Compound & Space group & measured & Theory & Remark & Result \\
\hline
4H-ZnS & - & volume = 19.81 Å³/atom (4-layer polytype, diffraction) & DFT (LDA) & - & volume 18.5 Å³/atom \\
LaScO$_3$ & #11 & LaScO3 (Pnma): band gap = 6.0 eV (onset of optical conductivity) & DFT-HSE06 & - & calculated band gap 5.34 eV \\
Sn$_2$F$_3$Br & #63 & - & DFT-PBEsol & - & hole mass (harmonic mean over directions) 0.730 m_e \\
BaMgGa$_3$ & #22 & - & OFR2 & - & volume 22.8 Å³/atom \\
VAu & P4/nmm & - & DFT-PBEsol & without LO-TO splitting & highest zone-center phonon frequency 225 cm-1 \\
Pd3Cu & Pm-3m & - & PBEsol+SOC & - & volume 13.8 Å³/atom \\
HgZn₃SeTeS₂ & Pmm2 & - & DFT-r2SCAN & - & volume 23.8 Å³/atom \\
antifluorite Mg$_2$Si & - & band gap = 0.77 eV (cubic) & DFT-HSE06 & - & calculated band gap 0.58 eV \\